1. cubic Sr2ZnMoO6 [Fm-3m], 2 GPa: DFT (PBEsol) volume per atom 12 Å³ per atom; vs measured: Sr2ZnMoO6 (I4/m) at ambient pressure: volume 12.46 Å³/atom (diffraction)
2. hexagonal ordered Sn1.5Ge0.5C [P6_3mc], (0001)-plane biaxial strain: -1.5%: r2SCAN meta-GGA volume per atom 19 Å³ per atom